compound & symmetry & functional & result & experiment \\
\hline
Fr$_2$IBr & R-3m, no. 166 & r2SCAN+rVV10 & mean Bader charge (Fr) 0.83 e; mean Bader charge (I) -0.82 e; mean Bader charge (Br) -0.85 e & - \\
TaW2 & I4/mmm & DFT-r2SCAN & bulk modulus 280 GPa & - \\
Ba$_2$MgIn$_3$Al$_4$ & P-4m2, no. 115 & DFT-r2SCAN & mean Bader charge (Ba) 1.19 e; mean Bader charge (Mg) 1.36 e; mean Bader charge (In) -1.08 e; mean Bader charge (Al) -0.12 e & - \\
BaMn2Sb2 & I4/mmm & r2SCAN+rVV10 & computed band gap 0.5 eV & band gap 0.41 eV (tetragonal ThCr2Si2-type, four-probe electrical resistivity) \\